Calculated properties

Q: What does B3LYP give for chernovite (yttrium orthoarsenate) (on the r2SCAN structure)?
A: The calculated E_gap is 6.36 eV.

Experimentally, SrCN2 (phase not stated) has a formation enthalpy of -72.5 kcal/mol (298 K).
Q: What does vdW-DF2 give for beta-strontium carbodiimide?
A: The E_form is -1.01 eV atom⁻¹.

Experiment gives SnGa4S7 (Pc) a band gap of 3.1 eV.
Task: estimate the vdW-DF3-opt2 result for SnGa4S7 in Pc.
Answer: calculated E_gap 2.24 eV

Experiment gives GeO2 (P3121) a volume of 13.54 Å³/atom (298 K, diffraction).
Task: estimate the r2SCAN result for alpha-quartz germanium oxide.
Answer: volume 13.6 Å^3/atom

In experiments on ZrN (Fm-3m), the volume is 11.99 Å³/atom (diffraction).
Q: What does PBE0 give for cubic zirconium mononitride?
A: The volume is 11.9 Å^3/atom.

Q: What does optB88-vdW give for dimolybdenum trisulfide (Mo2S3) in P2_1/m?
A: The lattice constant a is 6.149 Å, the b lattice parameter is 3.216 Å, the c-axis length is 8.688 Å and the beta is 102.53 °.

In the lab, TbPO4 (I41/amd) shows a formation enthalpy of -1969 kJ/mol (powder, 298.15 K, oxide-melt solution calorimetry).
Q: What does BLYP give for tetragonal terbium orthophosphate?
A: The E_form is -3.06 eV atom⁻¹.

Experimentally, Fe2BaSe3 (Pnma) has a Debye temperature of 205 K (orthorhombic, double chains of edge-sharing FeSe4 tetrahedra, single crystal, calorimetric, heat capacity).
Task: estimate the LDA result for Fe2BaSe3 in Pnma.
Answer: longitudinal wave velocity v_l 3.73 km/s, shear sound velocity 2.10 km/s and θ_D 249 K

In the lab, FeSiO3 (Pbca) shows a shear modulus of 52 GPa (ferrosilite (orthorhombic pyroxene), single crystal, 298 K, isotropic average) and a Poisson's ratio of 0.28 (295 K, Voigt-Reuss-Hill average of measured elastic constants).
Task: estimate the r2SCAN result for iron(II) metasilicate (FeSiO3) in Pbca.
Answer: aggregate shear modulus 52.3 GPa, isotropic Young's modulus 131 GPa, ν_iso 0.250, C11 147 GPa, C12 58.5 GPa and C13 32.2 GPa

Measurements on NaI (Fm-3m) find a C44 of 7.4 GPa (NaCl structure, single crystal, 298 K, adiabatic, ultrasonic).
Task: estimate the rVV10 result for rock-salt sodium iodide.
Answer: C33 38.2 GPa, C44 7.4 GPa and C66 7.4 GPa

Task: estimate the OFR2 result for iridium sesquisulfide (Ir2S3) in Pbcn.
Answer: calculated direct band gap 0.91 eV

Q: What does LAK give for disodium peroxide (Na2O2) in P-62m?
A: The calculated direct band gap is 3.03 eV.

Experimentally, CuSe (P63/mmc) has a = 3.939, c = 17.25 Å (α, klockmannite, sub-cell, X-ray diffraction).
Q: What does rev-vdW-DF2 give for klockmannite CuSe in P63/mmc?
A: The lattice constant a is 4.012 Å and the c-axis length is 17.401 Å.

As measured, HgIn2Se4 (I-4) has a volume of 28.00 Å³/atom (diffraction).
Task: estimate the PBE result for defect chalcopyrite mercury indium selenide.
Answer: volume 30.5 Å^3/atom

When Mo (Im-3m) is measured, the longitudinal speed of sound is 6250 m/s (298 K), the transverse speed of sound is 3505 m/s (293 K) and the Debye temperature is 380 K (bcc, mean value).
Q: What does revPBE+D3 give for body-centered cubic molybdenum?
A: The longitudinal wave velocity v_l is 6.66 km/s, the shear sound velocity is 3.60 km/s and the θ_D is 483 K.

In the lab, Sb2S3 (Pnma) shows a static permittivity of 180 (along c).
Q: What does r2SCAN+D3 give for stibnite antimony(III) sulfide in Pnma?
A: The ε(0) is 68.1.

Experimentally, PbO (P4/nmm) has a refractive index of 2.61 (litharge, average index, visible) and a size of the birefringence of 0.13 (litharge, at 671 nm, ordinary minus extraordinary index, Li light).
Task: estimate the r2SCAN result for lead monoxide (PbO) in P4/nmm (on the r2SCAN+D4 structure) (remark: of the electrons alone, at long wavelengths).
Answer: optical refractive index 2.42 and birefringence magnitude 0.0992

Experimentally, Ba3MgNb2O9 (P-3m1) has a static permittivity of 32 (perovskite, ceramic, 2 mol% Mn added, at 9.9 GHz).
Task: estimate the r2SCAN+rVV10 result for 1:2 ordered perovskite barium magnesium niobium oxide.
Answer: ε(0) 35.0

In experiments on RuAs2 (Pnnm), the optical gap is 0.8 eV (300 K, direct, approximate).
Q: What does an optimally tuned hybrid with spin-orbit coupling give for marcasite-type RuAs2 in Pnnm (on the r2SCAN structure)?
A: The calculated E_gap is 0.71 eV.

In experiments on Al2Mg3Si3O12 (Ia-3d), the band gap is 8.7 eV (pyrope, 300 K, normal-incidence specular reflectance).
Q: What does r2SCANh give for Al2Mg3Si3O12 in Ia-3d?
A: The calculated direct band gap is 7.08 eV.

When Nb3Al (Pm-3n) is measured, a = 5.18 Å (A15, metastable, argon jet quenched from 1940 C).
Task: estimate the LDA result for A15 triniobium aluminide in Pm-3n.
Answer: lattice constant a 5.106 Å

In the lab, CePO4 (P21/c) shows a volume of 12.48 Å³/atom (diffraction).
Q: What does PBE0 give for CePO4 in P21/c?
A: The volume is 12.6 Å^3/atom.

Q: What does DD-r2SCANH with spin-orbit coupling give for BiO(IO3) in Pca21 (on the r2SCAN+rVV10 structure)?
A: The calculated direct band gap is 4.09 eV.

Task: estimate the LDA result for kagome Bi5Ti3Cs.
Answer: C33 26.5 GPa, C44 12.7 GPa and C66 26.6 GPa